Simulation summary

We ran DFT (LDA) on LiTaPt2 [P4/mmm] and found that its density of states within about 0.2 eV of the Fermi level is 0.528 states/eV per atom.
When Cu2ZnO3 [P-3m1] is calculated with SCAN, the density of states within about 0.2 eV of the Fermi level is 0.705 states/eV per atom.
We ran DFT (LDA) on TaReGe [P-62m] (keeping the TaCrGe lattice) and found that its density of states within about 0.2 eV of the Fermi level is 0.732 states/eV per atom.
When PdPt5 [C2/m] is calculated with DFT-HSE06, the density of states within about 0.2 eV of the Fermi level is 1.137 states/eV per atom.
When AgScInAl [Pmmm] (uniaxial [010] strain of +1.5%) is calculated with WC, the density of states within about 0.2 eV of the Fermi level is 0.547 states/eV per atom and the mean Fermi velocity is 5.953 10⁵ m/s.
We ran DFT-HSE06 on CdMoN2 [P63mc] (uniaxial [0001] strain of -1.5%) and found that its density of states within about 0.2 eV of the Fermi level is 0.081 states/eV per atom.
We ran DFT (LDA) on Y4Pt3Ga [Pmm2] (-2% isotropic strain within the (001) plane) and found that its density of states within about 0.2 eV of the Fermi level is 0.734 states/eV per atom.
When Co2Ag3Cu3 [Amm2] (sheared by +4.5% between the [010] and [001] axes) is calculated with DFT-r2SCAN, the density of states within about 0.2 eV of the Fermi level is 0.423 states/eV per atom, the spin polarisation near the Fermi level is -34.85 %, the largest spin moment on one atom is 1.870 μB, the energy relative to the unstrained cell is 6.802 meV/atom and the shear stress is 3.417 GPa.
When Pt2Sn5 [R-3m] is calculated with DFT (LDA), the density of states within about 0.2 eV of the Fermi level is 0.376 states/eV per atom.
When NbV4Rh [F-43m] (uniaxial [001] strain of +3%) is calculated with DFT-PBEsol, the density of states within about 0.2 eV of the Fermi level is 1.279 states/eV per atom, the energy relative to the unstrained cell is 6.733 meV/atom and the uniaxial stress, positive in tension is 5.213 GPa.
When AgCu8 [R-3] is calculated with OFR2 (remark: doubtful), the density of states within about 0.2 eV of the Fermi level is 0.303 states/eV per atom.
We ran DFT-PBEsol on Cs2NbI6 [Fm-3m] (-1.2% isotropic strain within the (110) plane) (remark: doubtful: a missing or small moment may come from starting with too little spin, or none) and found that its density of states within about 0.2 eV of the Fermi level is 0.947 states/eV per atom.
We ran rev-vdW-DF2 on H2CoO2 [P-3m1] and found that its density of states within about 0.2 eV of the Fermi level is 0.918 states/eV per atom, its spin polarisation near the Fermi level is -99.88 % and its largest spin moment on one atom is 2.612 μB.
When GaSbSe2Te [P3m1] is calculated with HSE06+D3(BJ), the density of states within about 0.2 eV of the Fermi level is 0.070 states/eV per atom.
When NbMoRuPt [F-43m] (keeping the NbMoRuNi lattice) is calculated with DFT-r2SCAN, the density of states within about 0.2 eV of the Fermi level is 0.953 states/eV per atom and the mean Fermi velocity is 3.764 10⁵ m/s.
We ran MS-B86bl on WTi2Ge2Si4 [C2/m] and found that its density of states within about 0.2 eV of the Fermi level is 0.428 states/eV per atom.
We ran DFT-r2SCAN on Pt3Cu2 [R-3m] (under 5 GPa pressure) and found that its density of states within about 0.2 eV of the Fermi level is 0.743 states/eV per atom.
We ran mTASK on CoPt3 [Pm-3m] (-1% biaxial strain in the (110) plane) and found that its density of states within about 0.2 eV of the Fermi level is 0.676 states/eV per atom, its mean Fermi velocity is 4.780 10⁵ m/s, its spin polarisation near the Fermi level is -11.55 % and its largest spin moment on one atom is 2.378 μB. Experiment gives unstrained CoPt3 (Pm-3m) an ordered moment of 1.64 μB (for Co, polarized neutron diffraction).
When Sc2Pd2Pb [P4/mbm] (+3% isotropic strain within the (110) plane) is calculated with DFT-r2SCAN, the density of states within about 0.2 eV of the Fermi level is 0.559 states/eV per atom and the mean in-plane stress, positive in tension is 3.712 GPa.
When Ti2TaCu6 [P6/mmm] (under 1.5 GPa pressure) is calculated with DFT-PBEsol, the density of states within about 0.2 eV of the Fermi level is 0.494 states/eV per atom.
We ran DFT (LDA) on Sc2C (discandium carbide) [P-3m1] (-2.25% isotropic strain within the (0001) plane) and found that its density of states within about 0.2 eV of the Fermi level is 0.848 states/eV per atom, its mean Fermi velocity is 2.215 10⁵ m/s and its mean in-plane stress, positive in tension is -6.307 GPa.
When Pt2S3 (platinum sesquisulfide) [R-3m] is calculated with vdW-DF2, the density of states within about 0.2 eV of the Fermi level is 0.222 states/eV per atom.
When SnPt2S2Se4 [P3m1] is calculated with rev-vdW-DF2, the density of states within about 0.2 eV of the Fermi level is 0.147 states/eV per atom.
When AuAg8 [I4/mmm] (+1.5% biaxial strain in the (001) plane, other dimensions held) is calculated with DFT-r2SCAN, the density of states within about 0.2 eV of the Fermi level is 0.264 states/eV per atom, the energy relative to the unstrained cell is 5.092 meV/atom and the mean in-plane stress, positive in tension is 3.085 GPa.